DFT results

| formula | symmetry | system | functional | remark | highest zone-center phonon frequency [cm⁻¹] | measured |
|---|---|---|---|---|---|---|
| Zn2AsBr | R3m | +2.25% [0001]/[1-100] shear strain | PET-OMat-S (machine-learned potential) | doubtful: it relaxed to a cell whose proportions differ from the given one's by over 8%; without LO-TO splitting | 256 | - |
| LiAgS<sub>2</sub> | Pnnm | - | DFT-PBEsol | without LO-TO splitting | 327 | - |
| B1 ScN | - | - | DFT-PBE | without LO-TO splitting | 290 | ScN (Fm-3m): highest zone-centre phonon 340.7 cm⁻¹ (film, spectroscopic ellipsometry) |
| MoSTe | R3m | +1% uniaxial strain along [1-100] | rVV10 | without LO-TO splitting | 388 | - |
| L12 PdAu<sub>3</sub> | - | - | DFT-PBEsol | without LO-TO splitting | 174 | - |
| CuPt-ordered InGaP2 | R3m | - | PET-OMAD-S (machine-learned potential) | without LO-TO splitting | 345 | InGaP2 (alloy, F-43m): highest zone-centre phonon 372 cm⁻¹ (infrared transmission) |
| InGaS2 | R3m | on the lattice of InGaSe2 | PBE+D3(BJ) | without LO-TO splitting | 289 | - |
| CuGaAl | F-43m | - | DFT-PBEsol | without LO-TO splitting | 265 | - |
| KGdO<sub>2</sub> | R-3m | - | PET-OMat-S (machine-learned potential) | without LO-TO splitting | 445 | - |
| YCd<sub>4</sub>SbO<sub>4</sub> | P4/mmm | - | SevenNet-l3i5 (machine-learned potential) | without LO-TO splitting | 420 | - |
| hcp Fe | - | - | MACE-MPA-0 (machine-learned potential) | without LO-TO splitting | 201 | - |
| BaSrTa2O6 | Amm2 | - | SevenNet-0 (machine-learned potential) | without LO-TO splitting | 451 | - |
| ordered CsI<sub>0.5</sub>Br<sub>0.5</sub> | Fm-3m | (001) in-plane biaxial strain of +1.6% | DFT-PBE | without LO-TO splitting | 59 | - |
| La<sub>2</sub>GeSiO<sub>7</sub> | Cm | - | MACE-MPA-0 (machine-learned potential) | without LO-TO splitting | 914 | - |
| La<sub>2</sub>ScAlO<sub>6</sub> | P4/mmm | at a pressure of 2.5 GPa | PET-MAD-S 1.6 (machine-learned potential) | without LO-TO splitting | 750 | - |
| TiSiC<sub>2</sub> | P3m1 | (11-20) in-plane biaxial strain of -0.8% | DFT-PBEsol | without LO-TO splitting | 726 | - |